crystal, space group, case, measured, functional, volume per atom [A^3/atom]
NaAu3ZrTe4, "P-42m, No. 111", -2.4% (100) biaxial strain, -, r2SCAN, 29.9
ordered Cs0.5Rb0.5LaO2, "P-6m2, No. 187", -1% [1-100] uniaxial strain, -, HSE06, 20.3
ordered Cd0.5Zn0.5Te0.25S0.75, "Cm, No. 8", -, -, MACE-MPA-0 (machine-learned potential), 25.3
Pd3Si4, "R-3m, No. 166", +1.2% (0001) biaxial strain, -, PBEsol, 15.8
Nb, "R-3m, No. 166", -, Nb (Im-3m): volume = 17.98 Å³/atom (diffraction), SevenNet-0 (machine-learned potential), 19.0
CsSrSb, P63/mmc, -, -, MACE-MPA-0 (machine-learned potential), 39.1
W, Fd-3m, -, W (Im-3m): volume = 15.85 Å³/atom (diffraction), PBEsol, 16.4
Ga2Br3I3, P-6, at 3 GPa, -, SCAN+rVV10, 31.3
ordered SrHf0.5Ti0.5O3, "I4/m, No. 87", -, -, r2SCAN, 12.8
ilmenite AgSbO3, R-3, -, "AgSbO3 (Fd-3m): volume = 13.44 Å³/atom (298 K, diffraction)", PBEsol, 13.6
alpha-PbO2-type SnO2, Pbcn, +1.2% uniaxial strain along [001], unstrained SnO2 (P42/mnm): volume = 11.92 Å³/atom (diffraction), SevenNet-l3i5 (machine-learned potential), 12.4
MnZrO3, R3c, -0.75% biaxial strain in the (0001) plane, -, PBEsol, 11.8
PdHgCu3, "C2/c, No. 15", -, -, r2SCAN, 13.9
Ag2S3, "Fdd2, No. 43", -, -, r2SCAN, 23.6
In2AlP3, "I4/mmm, No. 139", -, -, GFN1-xTB (tight binding), 19.2
BaMg6Li2Au2, Amm2, -, -, PBEsol, 23.0
LaIrAl6, "P4/mmm, No. 123", -, -, PBEsol, 19.2
TaMoCo4Al2, "P4/mmm, No. 123", +0.75% (001) biaxial strain, -, EAM (force field), 13.7
Mg2SiO4, "P-3m1, No. 164", -2.4% (0001) biaxial strain, "unstrained Mg2SiO4 (Pnma): volume = 10.31 Å³/atom (77 K, diffraction)", rMS-RPBEl, 10.4
ordered Hg0.75Zn0.25S, "Amm2, No. 38", ordered Imm2 structure, -, PET-OMat-S (machine-learned potential), 25.1
C3Si, "Pmma, No. 51", +4.5% (001) biaxial strain, -, r2SCANh, 8.5
SnSc2Se4, "R-3m, No. 166", -, -, r2SCAN+rVV10, 25.2
Ni9Al2Si, "P4/mmm, No. 123", pressure: 4.5 GPa, -, PBEsol, 10.5
YIn2AlN4, C2/m, -, -, PBEsol, 12.0